Simulation summary

HSE predicts that monoclinic SnSSe (space group Cm) has a calculated Eg of 1.47 eV. In the lab, SnSSe (alloy, P-3m1) shows a band gap of 1.59 eV (nanostructure, diffuse reflectance).
PBE+D3(BJ) gives triclinic Sb3As5O12 (space group P1) a calculated Eg of 3.24 eV.
GGA-PBE gives the (010) surface plane of orthorhombic ordered Sc0.6In0.4N (space group Immm) (9.1-Å-thick slab) a calculated Eg of 1.29 eV.
GLLB-SC gives Cd2ZnS2Se (space group Imm2) a calculated Eg of 2.28 eV.
RPBE gives the (11-20) surface plane of trigonal ordered Mg0.5Cd0.25Zn0.25S (space group P3m1) (8.1-Å-thick slab) a calculated Eg of 2.88 eV.
HSE gives zincblende AlSb a calculated Eg of 1.84 eV. Measurements on it find a band gap of 1.6 eV (sphalerite, 298 K).
GGA-PBEsol predicts that trigonal Y2CH2 (space group P-3m1) has a calculated Eg of 0.00 eV.
GGA-PBE gives a thin (100)-oriented layer of In (approximately 8 Å thick) a calculated Eg of 0.00 eV.
DFT-LDA predicts that the (100) surface plane of D023 Al3Hf (space group I4/mmm) (3.9-Å-thick slab) has a calculated Eg of 0.00 eV. In experiments on bulk Al3Hf (I4/mmm), the band gap is 0 eV (metallic, no gap).
HSE predicts that the (11-20) surface plane of CuPt-ordered In0.5Ga0.5As (4.2-Å-thick slab) has a calculated Eg of 2.28 eV. In experiments on In0.5Ga0.5As (alloy, F-43m), the band gap is 0.72 eV (polycrystal, 300 K, direct, n = 5e16 to 2.5e18 cm-3, photoconductivity).
PBE+D3(BJ) predicts that an atomically thin sheet of monoclinic ordered W0.5Mo0.5Se2 (space group Pm) (layer count 2) has a calculated Eg of 1.16 eV. Experiment gives W0.5Mo0.5Se2 (monolayer, P63/mmc) an optical gap of 1.57 eV (monolayer, 300 K, photoluminescence).
DFT-LDA gives the (110) surface plane of tetragonal Ga2NiPt (space group P4/mmm) (4.2-Å-thick slab) a calculated Eg of 0.00 eV.
DFT-LDA predicts that the (110) surface plane of tetragonal CuAl (space group P4/mmm) (4.0-Å-thick slab) has a calculated Eg of 0.00 eV. Experiment gives bulk CuAl (C2/m) a band gap of 0 eV (metallic, no gap).
PBE+D3(BJ) predicts that an atomically thin sheet of trigonal SnTi3S8 (space group P-3m1) (layer count 2) has a calculated Eg of 0.00 eV.
GGA-PBEsol gives the (111) surface plane of fcc Au (7.1-Å-thick slab) a calculated Eg of 0.00 eV. Experiment gives bulk Au (Fm-3m) a band gap of 0 eV (a metal, no gap).
PW91 gives monoclinic SnGeSc2Te5 (space group Cm) a calculated Eg of 0.45 eV.